Calculated properties

Within PET-OMAD-S (machine-learned potential), the hafnium zirconium titanium oxide Hf2ZrTiO8 [#111] (+1.5% strain applied along the [100] axis) is found to have a strain energy of 2.040 meV atom⁻¹ and a uniaxial stress σ (positive in tension) of 3.852 GPa.
Within MACE-MPA-0+D3(BJ) (machine-learned potential), HfSSe [#156] (-3% strain applied along the [0001] axis) is found to have a strain energy of 3.329 meV atom⁻¹ and a uniaxial stress σ (positive in tension) of -1.725 GPa.
Fe7Ni [Cmmm] was studied in PET-OMat-S (machine-learned potential), where its compression modulus equals 139 GPa.
SnPBr [P3m1] (at 1 GPa) was studied in HSE06@PBE, where its computed electronic band gap equals 1.12 eV.
the scandium indium nitride Sc5InN6 [#123] was studied in PBEsol, where its lowest zone-centre optic mode frequency (negative when imaginary) equals 104.8 cm^-1.
Within WC, the ruthenium tungsten chromium nitride RuWCrN3 [#156] is found to have a N(E) within ~0.2 eV of EF of 0.570 states/eV per atom.
SnSi3O8 [#12] was studied in PBEsol, where its hole eff. mass (directional harmonic avg.) equals 1.314 m₀.
AuCo2Sn intermetallic [#187] (spin-unpolarized) was studied in PBE (remark: doubtful: it includes the strain energy of another functional's geometry), where its ΔE vs. the FM-initialized calculation equals 154.8 meV per Co atom.
wurtzite tin carbide was studied in r2SCAN, where its lowest zone-centre optic mode frequency (negative when imaginary) equals 101.8 cm^-1.
Within SevenNet-0 (machine-learned potential), the strontium palladium magnesium oxide Sr2PdMgO4 [#123] is found to have a lowest zone-centre optic mode frequency (negative when imaginary) of -111.7 cm^-1.
GeS (germanium monosulfide) [#225] was studied in PBEsol (remark: doubtful: it includes the strain energy of another functional's geometry), where its ΔE (vs. Pnma phase) equals 31.10 meV atom⁻¹.
Within PET-OMat-S (machine-learned potential), Rh2O3(II)-type gallium(III) oxide is found to have a mean atomic volume of 9.8 A^3/atom. When Ga2O3 (C2/m) is measured, the volume is 10.44 Å³/atom (273 K, diffraction).